Simulation summary

Within r2SCAN+U, calcium aluminum vanadium oxide (Ca₂AlVO₆) in R3̄ is found to have a net moment of 0.00 μB/atom.
magnesium beryllium phosphide (Mg₂BeP₂) in P2₁/c was studied in HSEsol, where its volume equals 16.6 Å³/atom.
Within r2SCAN+rVV10, NiBi in Ibam is found to have a volume of 22.1 Å³/atom.
Rb4RaU3O12 in Fmm2 (no spin) was studied in r2SCAN+rVV10, where its energy of formation equals -2.99 eV/atom.
osmium dioxide in C2/m was studied in GGA-PBEsol, where its energy of formation equals -0.95 eV/atom. As measured, OsO2 (P42/mnm) has a formation enthalpy of -295.8 kJ/mol, or -1.022 eV/atom (298.15 K, solid-electrolyte emf with DSC heat capacity).
strontium disilicide in P3̄m1 was studied in r2SCAN meta-GGA, where its density equals 3.39 g/cm³, its energy above competing phases equals 6 meV/atom, its cohesive energy equals 4.13 eV/atom and its states at Fermi level equals 0.17 per eV per atom. Experiment gives SrSi2 (phase not stated) a density of 3.35 g/cm³ (cubic).
Within GGA-PBE, Mg2MoO4Br2 in P42/mmc is found to have an energy of formation of -2.02 eV/atom.
Sm2RuAl3 in R-3m was studied in GGA-PBE (remark: 4f moments left out), where its net moment equals 0.00 μB/atom.
Within DD-RSH-CAM, lithium metaphosphate in C222₁ is found to have a calculated band gap of 11.27 eV.
ThIn in Cmcm was studied in r2SCAN meta-GGA (remark: the magnetic order is undecided), where its lead of parallel spins over the best other order equals 3.2 meV per magnetic atom.
Within r2SCAN meta-GGA, yttrium nickel borocarbide in I4/mmm is found to have a bulk modulus of 194 GPa. When YNi2B2C (I4/mmm) is measured, the bulk modulus is 201.6 GPa (single crystal, 77 K, from ultrasonic single-crystal elastic constants).
Within r2SCAN meta-GGA, lanthanum monosilicide in Cmcm (remark: the magnetic order is undecided) is found to have a net moment of 0.07 μB/atom.